When WSSe (space group No. 187) (biaxially strained by -1% in the (0001) plane) is calculated with r2SCAN meta-GGA, the CBM effective mass is 0.44 mₑ.
When the barium calcium titanium oxide BaCaTi$_{2}$O$_{6}$ (space group No. 44) (biaxially strained by +2% in the (100) plane) is calculated with DFT (PBE), the m$_{h}$* (harmonic average over directions) is 1.367 mₑ.
We ran PBE0 on Sc3GaN4 (space group R-3m) and found that its calculated electronic band gap is 2.2 eV.
When MgZnO2 (alloy, P63mc) is measured, the band gap is 4.5 eV (film). We ran DFT-LDA on the magnesium zinc oxide MgZnO$_{2}$ (space group No. 8) and found that its calculated direct band gap is 2.026 eV.